Simulation summary

* 2H-SiC (P63mc): MEAM (force field) volume 10.3 Å³ per atom [experiment: volume 10.34 Å³/atom (diffraction)]
* AgGaB4C4 (P2/m): PET-MAD-S 1.6 (machine-learned potential) volume 10.2 Å³ per atom
* Mg4Zn3O7 (R-3m), under uniaxial strain of +1.5% in the [0001] direction: MACE-MPA-0 (machine-learned potential) volume 10.0 Å³ per atom
* wurtzite SiGe (P63mc), under uniaxial strain of -2% in the [1-100] direction: PW91 volume 21.8 Å³ per atom
* PbSi3C2Ge2 (Cmm2): PET-MAD-S 1.6 (machine-learned potential) volume 17.0 Å³ per atom
* ZrSiO4 (P-6m2): SevenNet-l3i5+D3(BJ) (machine-learned potential) volume 23.9 Å³ per atom [experiment: ZrSiO4 (I41/amd): volume 10.99 Å³/atom (diffraction)]
* Zn2TaNb3Ge4Sb2 (I4mm): GGA-PBEsol volume 17.9 Å³ per atom
* In3GaSe3S (P3m1), at 2 GPa: PBEsol+D3 volume 25.4 Å³ per atom